We ran r2SCAN on Y2(SO4)3 [R-3c] and found that its shear elastic modulus is 18.5 GPa, its E is 49.4 GPa, its Poisson's ratio σ is 0.33, its density ρ is 2.66 g/cc, its B is 38.0 GPa and its elastic anisotropy index Aᵁ is 2.6. Experiment gives Y2(SO4)3 (phase not stated) a density of 2.606 g/cm³.
When orthorhombic Ti₂NiPd [Pmm2] is calculated with r2SCAN, the mean atoms-in-molecules (AIM) charge on Ti is 1.29 e, the mean atoms-in-molecules (AIM) charge on Ni is -1.13 e and the mean atoms-in-molecules (AIM) charge on Pd is -1.45 e.
When KNaAsSe3 [Cmcm] is calculated with r2SCAN+rVV10, the K-site Vzz is -0.95 ×10²¹ V/m², the EFG asymmetry parameter η at the K site is 0.80, the magnitude of CQ(K) is 1.39 MHz, the highest zero-field quadrupole resonance frequency of the K nuclei is 0.765 MHz, the Na-site Vzz is -0.43 ×10²¹ V/m² and the EFG asymmetry parameter η at the Na site is 0.15.
We ran r2SCAN on monoclinic Sr₂BiPtO₆ [C2/m] and found that its electron occupation of the 6s subshell per bismuth atom is 1.1, its mean energy of the filled bismuth 6s states measured from the valence band edge is -9.22 eV, its electron occupation of the 6p subshell per bismuth atom is 1.1, its mean energy of the filled bismuth 6p states measured from the valence band edge is -4.43 eV, its electron occupation of the 5d subshell per platinum atom is 7.9 and its mean energy of the filled platinum 5d states measured from the valence band edge is -2.97 eV.
When monoclinic MgSc₂V₂O₈ [C2] is calculated with HSE06, the magnitude of the largest V magnetic moment within atomic spheres is 0.78 μB.
We ran r2SCAN on rhombohedral Y₈GaSe₄S₃ [R-3m] and found that its shortest Y–S bond length is 2.76 angstrom, its shortest Y–Ga bond length is 2.78 angstrom and its shortest Y–Se bond length is 2.92 angstrom.
We ran r2SCAN on tetragonal NbCuGe [I4/mmm] and found that its Nb 4d partial density of states at the Fermi level per eV per Nb atom is 0.47, its Cu 3d partial density of states at the Fermi level per eV per Cu atom is 0.049, its Ge 4s partial density of states at the Fermi level per eV per Ge atom is 0.014 and its Ge 4p partial density of states at the Fermi level per eV per Ge atom is 0.11.
We ran r2SCAN on monoclinic Sr₂LaNp₃N₈ [Cm] and found that its net magnetic moment μ is 0.14 μB per atom.
We ran r2SCAN+U on Sr6BiFe(BO3)6 [R-3] and found that its magnitude of ms(Fe) with SOC is 4.05 μB and its total spin magnetization with SOC is 5.00 μB per formula unit.
We ran GW (G0W0@r2SCAN) on HgCd3Se4 [P-43m] and found that its calculated E_gap is 1.14 eV.
We ran HSE06 on orthorhombic SrCrO₄ [Cmcm] and found that its calculated E_gap is 3.89 eV. Experiment gives SrCrO4 (P21/c) a band gap of 2.44 eV (powder, UV-visible diffuse reflectance).
When tetragonal SrIrPdGaSn [P4/nmm] is calculated with r2SCAN, the shear elastic modulus is 26.3 GPa, the E is 72.7 GPa, the Poisson's ratio σ is 0.38, the density ρ is 9.07 g/cc, the B is 101 GPa and the elastic anisotropy index Aᵁ is 0.40.